Simulation summary

SrAgAuGe2 (space group I-4m2)
functional: PET-OMat-S (machine-learned potential)
cell volume per atom: 22.1 Å³/atom

Ca2AuAs (space group Fm-3m)
functional: DFT-PBEsol
cell volume per atom: 22.8 Å³/atom

SrRuTeO6 (space group P312)
functional: MACE-MPA-0 (machine-learned potential)
cell volume per atom: 14.8 Å³/atom

Au2SnSb (space group R-3m)
functional: MACE-MPA-0 (machine-learned potential)
cell volume per atom: 24.0 Å³/atom

ZrPtGa (space group P63/mmc)
functional: DFT-PBEsol
cell volume per atom: 16.8 Å³/atom

K3H2F (space group I4/mmm)
functional: r²SCAN+D4
cell volume per atom: 20.7 Å³/atom

V5RuSi2 (space group P-4m2)
functional: PET-OMAD-S (machine-learned potential)
cell volume per atom: 12.5 Å³/atom

Ca2PdPtH8 (space group C2/m)
functional: vdW-DF-cx
cell volume per atom: 10.5 Å³/atom

Ag3Au (space group P63/mmc)
functional: PET-OMAD-S (machine-learned potential)
cell volume per atom: 16.7 Å³/atom

MgPd2Al (space group Fm-3m)
functional: DFT-PBEsol
cell volume per atom: 14.7 Å³/atom

SrMgLa2 (space group Pmm2)
functional: DFT-r2SCAN
cell volume per atom: 37.1 Å³/atom

Ba3As2Bi (space group P-62m)
functional: DFT-r2SCAN
cell volume per atom: 39.7 Å³/atom

ZrGeO4 (space group Cmmm), at 2 GPa
functional: N12
cell volume per atom: 10.8 Å³/atom
measured: ZrGeO4 (I41/a) at ambient pressure: volume = 10.41 Å³/atom (diffraction)

Mg3AlGaSe6 (space group R3m), +3% uniaxial strain along [1-100]
functional: rVV10
cell volume per atom: 25.6 Å³/atom

InAlSb2 (space group P-4m2)
functional: PBEsol+SOC
cell volume per atom: 31.8 Å³/atom

monoclinic AlGaO3 (space group C2/m)
functional: PET-OMAD-S (machine-learned potential)
cell volume per atom: 10.1 Å³/atom

Li2GeSe3 (space group Imm2)
functional: rSCAN
cell volume per atom: 23.6 Å³/atom

InAlAsSb (space group P2221)
functional: MACE-MPA-0 (machine-learned potential)
cell volume per atom: 29.5 Å³/atom

CsNaOsO4 (space group I-4)
functional: DFT-PBEsol
cell volume per atom: 23.0 Å³/atom

BaMgAl (space group I4/mmm), -1% uniaxial strain along [110]
functional: DFT-PBEsol
cell volume per atom: 30.6 Å³/atom

ScGaAl2N4 (space group Pmm2), +1% biaxial strain in the (001) plane
functional: DFT-r2SCAN
cell volume per atom: 11.7 Å³/atom

BaRh2Zn (space group C2/m)
functional: DFT-r2SCAN
cell volume per atom: 23.5 Å³/atom

CaLa2TiO6 (space group C2/m)
functional: DFT-HSE06
cell volume per atom: 13.5 Å³/atom

Ta2WAl3 (space group R-3m)
functional: rMS-RPBEl
cell volume per atom: 16.1 Å³/atom